Computed values

r²SCAN gives cubic Al (aluminum) (space group #225) (-2% uniaxial strain parallel to [001]) a ρ(300 K) of 2 μΩ-cm. Measurements on unstrained Al (Fm-3m) find a resistivity of 2.65 μΩ cm (bulk metal).

GGA-PBEsol predicts that Ti2CAl MAX phase (space group P63/mmc) has a ρ(300 K) of 11 μΩ-cm. In experiments on it, the resistivity is 23 μΩ cm (300 K).

GGA-PBEsol predicts that shandite-type Ni3Sn2S2 (space group R-3m) (-2.4% uniaxial strain along [0001]) has a ρ(300 K) of 40 μΩ-cm. When unstrained Ni3Sn2S2 (R-3m) is measured, the resistivity is 40 μΩ cm (polycrystal, 98% dense, 300 K, Linseis LSR3-800).

GGA-PBEsol gives PtIn2 (space group Fm-3m) a ρ(300 K) of 6 μΩ-cm.

GGA-PBEsol predicts that rock-salt tantalum carbide (space group #225) (+3.6% strain along the [001] axis, no transverse cell relaxation) (remark: doubtful) has a ρ(300 K) of 21 μΩ-cm. In experiments on unstrained TaC (NaCl type, Fm-3m), the resistivity is 30 μΩ cm.

GGA-PBEsol predicts that rhombohedral Ti2CO (space group #166) has a ρ(300 K) of 13 μΩ-cm.

GGA-PBEsol gives trigonal RuIrAgMo (space group #156) (in the RuIrAgCu lattice) a ρ(300 K) of 12 μΩ-cm.

GGA-PBEsol predicts that trigonal TaVN (space group #156) has a ρ(300 K) of 15 μΩ-cm.

GGA-PBEsol predicts that cubic RuTi (space group #221) (in the RuAl lattice) has a ρ(300 K) of 4 μΩ-cm.

GGA-PBEsol predicts that hcp hafnium (shear strain of +4.5% between the [1-100] and [11-20] directions) has a ρ(300 K) of 35 μΩ-cm. In experiments on unstrained Hf (hcp, P63/mmc), the resistivity is 32 μΩ cm.

GGA-PBEsol gives rock-salt TiC (space group Fm-3m) (+1.2% biaxial strain in the (001) plane) a ρ(300 K) of 14 μΩ-cm. Experiment gives unstrained TiC (face-centred cubic, Fm-3m) a resistivity of 68 μΩ cm (298 K).

GGA-PBEsol predicts that tetragonal TiCd (space group #129) (+3% (001) biaxial strain, out-of-plane dimension fixed) has a ρ(300 K) of 31 μΩ-cm.